Computed values

RPA@PBEsol gives trigonal Co₃CuInSn in No. 156 (remark: doubtful: it includes the strain energy of another functional's geometry) an enthalpy of formation of 0.14 eV/atom.
RPA@r2SCAN gives epsilon-Ag3Sn in Pmmn an enthalpy of formation of -0.01 eV/atom. Experiment gives it a formation enthalpy of -18.8 kJ/mol (extrapolated from measurements at 327 to 427 K, at 298 K, by electromotive force measurements).
N12 gives rhombohedral CdBe₃S₃Te in No. 160 an enthalpy of formation of -0.55 eV/atom.
HSE06 gives tetragonal Au₂InSn in No. 123 an enthalpy of formation of -0.03 eV/atom.
r2SCAN gives monoclinic Cs₂RbTl₃I₆ in No. 12 an enthalpy of formation of -1.36 eV/atom.
HSE06 predicts that monoclinic VAg₄ in No. 12 (remark: doubtful: it includes the strain energy of another functional's geometry) has an enthalpy of formation of 0.10 eV/atom.
HSE06 predicts that monoclinic ScZrFeGe₂ in No. 12 has an enthalpy of formation of -0.49 eV/atom.
PBEsol predicts that tetragonal ordered In₀.₇₅Al₀.₂₅As₀.₅Sb₀.₅ in No. 115 has an enthalpy of formation of -0.16 eV/atom.
MACE-MPA-0 (machine-learned potential) predicts that CuNi5Mn2 in I4/mmm has an enthalpy of formation of -0.11 eV/atom.
LDA predicts that tetragonal ZrIrGa₅ in No. 123 (remark: doubtful: it includes the strain energy of another functional's geometry) has an enthalpy of formation of -0.50 eV/atom.
r2SCAN+rVV10 gives trigonal Ti₂SnS₆ in No. 164 an enthalpy of formation of -1.22 eV/atom.
SevenNet-0 (machine-learned potential) gives hexagonal Hf₂Co₃Ge in No. 194 an enthalpy of formation of -0.55 eV/atom.
PBEsol gives tetragonal AgInZnGeTe₄ in No. 82 an enthalpy of formation of -0.13 eV/atom.
PBEsol gives KGaPbS4 in I-4 an enthalpy of formation of -0.58 eV/atom.
rev-vdW-DF2 predicts that tetragonal Pb₅SnSe₃S₃ in No. 123 has an enthalpy of formation of -0.59 eV/atom.
SCAN+rVV10 predicts that rhombohedral ordered CdS₀.₂Se₀.₂Te₀.₆ in No. 160 (remark: doubtful: it includes the strain energy of another functional's geometry) has an enthalpy of formation of -0.52 eV/atom.
r2SCAN+D3(BJ) gives monoclinic ordered Hf₀.₄Zr₀.₆Se₀.₈Te₁.₂ in No. 8 an enthalpy of formation of -1.23 eV/atom.
MACE-MPA-0 (machine-learned potential) predicts that cubic Ba₂AlBiO₆ in No. 225 has an enthalpy of formation of -2.33 eV/atom.
PBEsol+D3(BJ) gives CsKSnF6 in P312 (remark: doubtful: it relaxed to a cell whose proportions differ from the given one's by over 8%) an enthalpy of formation of -2.94 eV/atom.
PBEsol predicts that hexagonal TaCu₃ in No. 187 has an enthalpy of formation of 0.19 eV/atom.
HSE06 gives W3MoO12 in I4mm an enthalpy of formation of -2.06 eV/atom.
PBEsol gives ZnMoO3 in R-3 an enthalpy of formation of -1.67 eV/atom.
optB86b-vdW predicts that tetragonal AlRuNi₂C in No. 123 (remark: doubtful: it includes the strain energy of another functional's geometry) has an enthalpy of formation of -0.20 eV/atom.
rSCAN predicts that cubic Co₂InGe in No. 225 (remark: doubtful: it includes the strain energy of another functional's geometry) has an enthalpy of formation of 0.18 eV/atom.
PBEsol gives tetragonal UAg₂Ge₂ in No. 139 an enthalpy of formation of 0.00 eV/atom.
PET-MAD-S 1.6 (machine-learned potential) predicts that tetragonal CaCuAsF in No. 129 has an enthalpy of formation of -1.95 eV/atom.
PBEsol gives monoclinic Sn₂Te₅ in No. 12 an enthalpy of formation of -0.09 eV/atom.
r2SCAN predicts that orthorhombic ordered Cd₀.₂Hg₀.₈Se₀.₆S₀.₂Te₀.₂ in No. 20 has an enthalpy of formation of -0.33 eV/atom.
PET-OMat-S (machine-learned potential) gives tetragonal TmMn₂Sn₂ in No. 139 an enthalpy of formation of -0.12 eV/atom.
PBEsol gives orthorhombic Au₂GeTe₃ in No. 44 an enthalpy of formation of 0.00 eV/atom.
BEEF-vdW predicts that Zr2Ru3PdSi2Ge in Amm2 has an enthalpy of formation of -0.66 eV/atom.
vdW-DF3-opt2 gives tetragonal ZrRhAl₅ in No. 123 an enthalpy of formation of -0.62 eV/atom.